We ran HSEsol on wurtzstannite Cu2ZnSiSe4 and found that its calculated band gap is 1.71 eV. When it is measured, the band gap is 2.15 eV (wurtz-stannite, indirect, E perpendicular to c, extrapolated to 0 K).
When SrBe2(PO4)2 [P-3] is calculated with hybrid DFT (HSE06), the calculated band gap is 7.78 eV.
When FrRaBiThO6 [F-43m] is calculated with hybrid DFT (HSE06), the calculated band gap is 2.88 eV.
We ran hybrid DFT (HSE06) on monoclinic Li4Sr3Ge2N6 [C2/m] and found that its calculated band gap is 3.34 eV.
We ran DFT (r2SCAN) on Mg5Hg3F12 [P-31m] and found that its calculated band gap is 2.91 eV.
When hexagonal K4Ra2SnAs4 (potassium radium tin arsenide) [P6_1] is calculated with hybrid DFT (HSE06), the calculated band gap is 1.09 eV.
We ran hybrid DFT (HSE06) on rhombohedral RbLu2ScO5 (rubidium lutetium scandium oxide) [R3m] and found that its calculated band gap is 5.19 eV.
We ran r2SCAN+U on monoclinic YBi3Fe4O12 (yttrium bismuth iron oxide) [Pm] and found that its calculated band gap is 2.58 eV.
We ran hybrid DFT (HSE06) on hexagonal LaSbTeO6 [P6_322] and found that its calculated band gap is 3.45 eV.
We ran hybrid DFT (HSE06) on Sr3Bi2 [R-3c] and found that its calculated band gap is 1.02 eV.
When LaCoC2 [Amm2] is calculated with DFT-PBE, the calculated band gap is 0.00 eV.
We ran r2SCAN0 on cubic K3AlF6 and found that its calculated band gap is 10.07 eV.
We ran hybrid DFT (HSE06) on hexagonal TaNS [P6_3mc] and found that its calculated band gap is 1.59 eV.
When hexagonal Ti6Sn5 intermetallic [P6_3/mmc] is calculated with DFT (r2SCAN), the calculated band gap is 0.00 eV. Experiment gives Ti6Sn5 (P63/mmc) a band gap of 0 eV (a metal, no gap).
We ran DFT-PBE on VCoAs [Pnma] (no spin) and found that its calculated band gap is 0.00 eV.
When monoclinic Ag2SnTe3 (silver tin telluride) [Cc] is calculated with hybrid DFT (HSE06), the calculated band gap is 0.48 eV. As measured, Ag2SnTe3 (phase not stated) has a band gap of 0.08 eV (electrical).
We ran r2SCANh on LaLuO3 [R-3] and found that its calculated band gap is 5.19 eV. When LaLuO3 (Pnma) is measured, the optical gap is 5.6 eV (at an unstated temperature, on a single crystal).
We ran hybrid DFT (HSE06) on Ruddlesden–Popper Na2La2Ti3O10 and found that its calculated band gap is 3.66 eV. Measurements on it find a band gap of 3.5 eV (powder).
When Ag2TiTeO6 [R3] is calculated with DFT-PBE, the calculated band gap is 0.78 eV.
When triclinic Sr2VSeS4 [P-1] is calculated with hybrid DFT (HSE06), the calculated band gap is 1.98 eV.
When cubic RbCu3V4O12 (rubidium copper vanadium oxide) [Im-3] is calculated with DFT (r2SCAN), the calculated band gap is 0.00 eV.
When orthorhombic RbTaB2O6 [Pmn2_1] is calculated with DFT-PBE, the calculated band gap is 3.56 eV.
We ran hybrid DFT (HSE06) on orthorhombic CsAuO (cesium gold oxide) [Cmcm] and found that its calculated band gap is 2.62 eV.
We ran DFT (r2SCAN) on K3TaTe4 [I-43m] and found that its calculated band gap is 1.51 eV.